Simulation summary

1. Pt$_{3}$Cd$_{4}$ (No. 12), biaxially strained by -0.5% in the (001) plane: GGA-PBE cell volume per atom 21.0 A^3/atom
2. SrCaGaNbO$_{6}$ (No. 82): GGA-PBEsol cell volume per atom 11.8 A^3/atom
3. Mo3ReS6Se2 (P3m1): rev-vdW-DF2 cell volume per atom 18.4 A^3/atom
4. ordered In$_{0.75}$Ga$_{0.25}$N (No. 12), biaxially strained by -1.6% in the (001) plane: PET-MAD-S 1.6 (machine-learned potential) cell volume per atom 11.6 A^3/atom
5. Ni$_{4}$AgCuSn$_{2}$ (No. 166), biaxially strained by +0.8% in the (0001) plane: GGA-PBE cell volume per atom 14.3 A^3/atom
6. HfN (No. 194): GGA-PBE cell volume per atom 12.2 A^3/atom [measured: HfN (Fm-3m): volume 11.53 Å³/atom (diffraction)]
7. Fe$_{6}$PtNi$_{5}$ (No. 123), under uniaxial strain of -0.8% in the [110] direction: GGA-PBE cell volume per atom 11.8 A^3/atom
8. ordered Sn$_{0.5}$Si$_{0.5}$O$_{2}$ (No. 65), biaxially strained by +0.75% in the (010) plane: rigid-ion Morse (force field) cell volume per atom 10.2 A^3/atom